Simulation summary

- rhombohedral BiI3 (space group R-3), sheet, 2 layers: PBE+D3(BJ) cleavage energy E_cl 0.21 J m-2
- Sn3Si (space group I-42d): PBEsol density 6.634 g/cm³, mean NN distance 2.821 angstrom, a-axis length 7.910 angstrom, c 6.149 angstrom, average nearest-neighbor distance around Sn (CN = 6) 3.008 angstrom, average nearest-neighbor distance around Si (CN = 6) 2.849 angstrom
- Zn3Mg5Cd2Te10 (space group Pm, No. 6): PBEsol density 4.736 g/cm³, mean NN distance 2.711 angstrom, a-axis length 7.792 angstrom, unit-cell parameter b 4.475 angstrom, c 18.48 angstrom, lattice angle β of the conventional cell 98.44 °
- WNbS2Se2 (space group P-6m2, No. 187), N-on-Se substitution, dopant: N, 25%: PBE near-Fermi-level density of states (DOS, window half-width ≈ 0.4 eV) 0.254 states/eV per atom
- W4InAlCu2O16 (space group C2, No. 5): PBEsol ΔH_f -1.98 eV/atom
- ZrSnS2Se2, sheet: r²SCAN conduction band minimum below the vacuum level 6.29 eV
- GeSi2N4 (space group I-42d, No. 122), vanadium-on-Ge substitution, 1 out of 4: r²SCAN (remark: doubtful: it includes the strain energy of another functional's geometry) energy of substitution -0.95 eV
- hcp Lu(10-10) surface, 18.2 Å slab: PBE near-Fermi-level density of states (DOS, window half-width ≈ 0.2 eV) 1.725 states/eV per atom
- LiSbTe2(100) surface (space group P-42_1m, No. 113), 3.7 Å slab: r²SCAN (remark: doubtful: it includes the strain energy of another functional's geometry) specific surface energy 0.37 J m-2
- S (space group Pm-3m), (001) surface, 5.1 Å film: PBE specific surface energy 0.20 J m-2
- Mg4NaRb3F12 (space group Im-3m, No. 229): vdW-DF-cx (remark: doubtful: it includes the strain energy of another functional's geometry) E_mix (ref. RbMgF3 and NaMgF3, both Pm-3m) 4.326 meV/atom
- InSc5N6 (space group P2/m, No. 10), C-on-N substitution (site 1 of 4), 1 out of 12: PBE a-axis length 5.591 angstrom, unit-cell parameter b 3.224 angstrom, c 7.893 angstrom, average bond length at the dopant site (6 nearest neighbors) 2.286 angstrom, ΔV_atom/V_atom 0.978 %
- Mo2S3Se (space group P21/m), sheet, 2 layers: r2SCAN+D3(BJ) calculated lowest direct band-gap energy E_dir 1.709 eV
- AsSbI6 (space group R3), sheet, 1 layer: PBEsol+D3(BJ) conduction band minimum below the vacuum level 3.76 eV
- HfTaTiVSi8 (space group Cm): r²SCAN (remark: doubtful: it includes the strain energy of another functional's geometry) ΔH_f -0.37 eV/atom
- Ti3NiO6 (space group R3): PBEsol calculated widest band gap in the vicinity of the Fermi level 0.305 eV, calculated energy separation between the highest filled and lowest empty states 0.095 eV
- CaZn2P2 (space group P-3m1), (11-20) surface, 8.0 Å film: PBEsol specific surface energy 0.87 J m-2
- PbCaB4C4(100) surface (space group I422, No. 97), 8.1 Å slab: HSE06@PBE ionization energy 4.69 eV
- montroydite (HgO), Br-on-O substitution, 1 out of 16: r2SCAN+D3(BJ) calculated widest band gap in the vicinity of the Fermi level 1.250 eV, calculated energy separation between the highest filled and lowest empty states 0.000 eV; vs measured: undoped HgO (Pnma): band gap = 2.2 eV (at an unstated temperature)
- PdK2Cl4 (space group P4/mmm, No. 123): revPBE calculated VBM–CBM gap 1.42 eV; vs measured: optical gap = 1.83 eV (single crystal, 8 K, optical absorption)
- KGaF4 (space group I-4m2), In substituting for Ga, 1 in 5: HSE06@PBE calculated widest band gap in the vicinity of the Fermi level 7.188 eV, calculated energy separation between the highest filled and lowest empty states 7.188 eV
- TiHfN(100) surface (space group Cmmm, No. 65), 3.5 Å slab: PBEsol mean NN distance 2.093 angstrom, extent of the slab's atomic coordinates along the surface normal 2.552 angstrom, separation of the closest pair of atoms 2.016 angstrom
- TaNbO5 (space group P2/m): HSE06 calculated VBM–CBM gap 3.20 eV
- Ni2SrGe2(101) surface (space group I4/mmm, No. 139), 7.7 Å slab: optB88-vdW near-Fermi-level density of states (DOS, window half-width ≈ 0.2 eV) 0.578 states/eV per atom
- Ni2GeSi (space group Pmc21), (010) surface, 11.3 Å film: r²SCAN near-Fermi-level density of states (DOS, window half-width ≈ 0.2 eV) 0.462 states/eV per atom
- TiClF (space group P63/mmc), (11-20) surface, 4.0 Å film: LDA magnetic moment 0.44 μ_B/atom
- GaN(10-10) surface, 8.3 Å slab: MACE-MPA-0 (machine-learned potential) specific surface energy 1.49 J m-2
- PdCo2(11-20) surface (space group P-3m1, No. 164), 5.1 Å slab: LDA magnetic moment 1.30 μ_B/atom
- Cd3Mg2SeTe4(010) surface (space group Cm, No. 8), 4.6 Å slab: PBE calculated lowest direct band-gap energy E_dir 2.272 eV
- MoWTa(010) surface (space group Amm2, No. 38), 4.5 Å slab: r²SCAN specific surface energy 3.08 J m-2
- Ta2TiHfO8 (space group I4/mmm, No. 139): PBEsol (remark: doubtful) near-Fermi-level density of states (DOS, window half-width ≈ 0.4 eV) 0.581 states/eV per atom, spin polarisation in the vicinity of the Fermi level 24.39 %
- Sn4Se3STe4, atomically thin sheet: PBE+D3(BJ) ΔH_f -0.10 eV/atom